Computed values

Ti6Fe4ZnIn (space group I4/mmm, #139) by DFT (PBEsol) → longitudinal sound velocity v_l (polycrystalline) 6.089 km s⁻¹, v_t (polycrystal) 3.217 km s⁻¹, elastic Debye temperature θ_D 445.6 K
Li2GeMoN4 (space group I-4) by MACE-MPA-0 (machine-learned potential) → G_H 41.31 GPa, Young's modulus (Voigt–Reuss–Hill average) 104.8 GPa, elastic stiffness c11 101.8 GPa, elastic stiffness c12 43.19 GPa, elastic stiffness c13 69.24 GPa, elastic stiffness c33 137.1 GPa
YSc2AlInN5 (space group Cm) by PET-OMAD-S+D3(BJ) (machine-learned potential) → elastic Debye temperature θ_D 685.9 K
TaW3CN3 (space group P3m1, #156) by optB86b-vdW → density of states within about 0.2 eV of the Fermi energy 0.735 states/eV per atom
NaCaAlH6 (space group F-43m, #216) by rSCAN → calculated VBM–CBM gap 2.69 eV
ilmenite-type ZnTiO3 (space group R-3) by DFT-LDA → mean atomic volume 9.9 Å^3/atom
HfTe (space group I4_1md, #109) by MS-PBEl → relative energy vs. the P-6m2 polymorph 24.27 meV per atom
chalcopyrite cadmium silicon diarsenide, +2% (100) biaxial strain by mBEEF → mean atomic volume 24.4 Å^3/atom
Sr2Ca2Zn2P2BiSb (space group Cm, #8) by r²SCAN+SOC → formation energy -1.01 eV/atom
Mg4GeSiO8 (space group P3m1, #156) by HSE06+BSE → binding energy of the first direct exciton 0.977 eV, energy of the lowest optically active exciton 5.272 eV, refractive index at 589 nm including excitonic effects 1.710
TaRhNiMn (space group I-4m2) by MACE-MPA-0 (machine-learned potential) (remark: not the ground state) → lowest zone-center optical phonon frequency (negative if imaginary) 131.8 cm-1
ZnSb (space group P-1) by DFT (PBEsol) → mean atomic volume 25.1 Å^3/atom; vs experiment: ZnSb (Pbca): volume = 24.41 Å³/atom (diffraction)
rutile stannic oxide (space group P4_2/mnm, #136), applied [001]–[110] shear of +4.5% by SOGGA → calculated VBM–CBM gap 0.91 eV; vs experiment: unstrained SnO2 (rutile, P42/mnm): band gap = 3.8 eV (powder, UV-vis-NIR diffuse reflectance)
AgTaCl6 (space group R-3, #148) by r2SCAN meta-GGA → mean atomic volume 25.1 Å^3/atom
CsRbCl2 (space group P4/mmm, #123) by r2SCAN meta-GGA → lowest zone-center optical phonon frequency (negative if imaginary) 48.24 cm-1, orientation-averaged phonon thermal conductivity at 300 K 0.883 W/(m·K), κ_L perpendicular to c at 300 K 0.944 W/(m·K), c-axis phonon thermal conductivity κ_ph at T = 300 K 0.760 W/(m·K), average κ_L at 300 K (isotopically pure) 0.884 W/(m·K)
CdIn2O4 (space group P-42m) by r2SCAN meta-GGA → mean atomic volume 17.4 Å^3/atom; vs experiment: CdIn2O4 (Fd-3m): volume = 13.75 Å³/atom (diffraction)
Cd5PbSSe5 (space group R3, #146), in the unit cell of Cd5HgSSe5 by DFT (PBEsol) (remark: doubtful: a control may not isolate what it is meant to, or may not be quite as described) → lowest zone-center optical phonon frequency (negative if imaginary) 25.57 cm-1
NbVW (space group P-3m1, #164), applied [0001]–[1-100] shear of +3.6% by r²SCAN+SOC → calculated VBM–CBM gap 0.00 eV
WMoPtNi (space group Pmmm, #47) by HSE06 hybrid DFT → density of states within about 0.2 eV of the Fermi energy 0.584 states/eV per atom, mean Fermi velocity ⟨v_F⟩ 4.071 10⁵ m/s
LaTi2PdRh (space group I4mm, #107) by r2SCAN meta-GGA → mean atomic volume 20.3 Å^3/atom
NbMoCo6 (space group P4/mmm) by DFT-LDA → magnetic moment 0.38 μB/atom
TiRuPtCu (space group Pmmm, #47) by MACE-MPA-0 (machine-learned potential) → bulk elastic modulus 217 GPa
Y2TiRh3 (space group P4/mmm, #123) by DFT (PBEsol) → room-temperature resistivity 30.9 micro-ohm cm
In2Ga2PNAs2 (space group Pm) by PET-OMat-S (machine-learned potential) → highest Γ-point phonon frequency of the simulation cell 495.2 cm-1, mixing enthalpy with respect to Pmn21 InGaNAs and Pmn21 InGaPAs 23.39 meV per atom
Ce2N2S (space group P-3m1, #164), in the unit cell of Ce2N2Se by DFT (PBEsol) → calculated VBM–CBM gap 0.82 eV
CsAlBiH (space group P3m1, #156) by r2SCAN meta-GGA → CBM effective mass 0.08 mₑ
Pb2HfO4 (space group P42/mbc) by DFT (PBEsol) → elastic stiffness c44 13.59 GPa
AlB (space group R3m, #160) by r²SCAN+SOC → mean atomic volume 11.1 Å^3/atom
SrPtSO6 (space group P312, #149) by BEEF-vdW → elastic Debye temperature θ_D 417.5 K
HfTiCN (space group I4_1md, #109) by DFT (PBEsol) → elastic stiffness c33 542.8 GPa, elastic stiffness c44 177.7 GPa, Poisson's ratio (Hill) 0.205, longitudinal sound velocity v_l (polycrystalline) 7.383 km s⁻¹, v_t (polycrystal) 4.497 km s⁻¹, elastic Debye temperature θ_D 669.1 K; vs experiment: HfTiCN (alloy, Fm-3m): Poisson's ratio = 0.21 (sound velocity)
Ag2HgGeS3Te (space group Cm) by r2SCAN meta-GGA (remark: doubtful: the gap is so narrow that the bands may be inverted) → CBM effective mass 0.09 mₑ
lithium metastannate (space group Cmmm, #65), uniaxially strained by +2.4% along [100] by rigid-ion Morse (force field) → mean atomic volume 10.5 Å^3/atom